Simulation summary

r2SCAN+rVV10 run on GeBi2Te4 (#166), -0.75% uniaxial strain along [1-100] finished: mean atomic volume = 32 Å3/atom; vs measured: unstrained GeBi2Te4 (R-3m): volume 29.61 Å³/atom (diffraction)
GGA-PBEsol run on Ba2Cu3AgO4 (#12), -1% uniaxial strain along [010] finished: mean atomic volume = 16 Å3/atom
HSE run on ZnCd5O6 (P31m) finished: mean atomic volume = 15 Å3/atom
HISS+SOC run on sodium hexachloroplumbate (#164) finished: mean atomic volume = 33 Å3/atom
HSE06+D3(BJ) run on titanium disulfide (#186) finished: mean atomic volume = 18 Å3/atom; vs measured: TiS2 (C2/m): volume 39.12 Å³/atom (diffraction)
optPBE-vdW run on Ga2Al2As2PSb (#3) finished: mean atomic volume = 25 Å3/atom
PET-OMAD-S+D3(BJ) (machine-learned potential) run on BeZn2CdTe4 (#111) finished: mean atomic volume = 27 Å3/atom
PET-OMat-S (machine-learned potential) run on MgLaZn (#189) finished: mean atomic volume = 26 Å3/atom
r²SCAN run on RhPtSi (#216) finished: mean atomic volume = 15 Å3/atom
GGA-PBEsol run on Rh3Zn2In (#123) finished: mean atomic volume = 14 Å3/atom
OFR2 run on Ti3S (#63) finished: mean atomic volume = 15 Å3/atom
SOGGA run on CdZn3Se2Te2 (#6), -1.2% biaxial strain in the (010) plane finished: mean atomic volume = 26 Å3/atom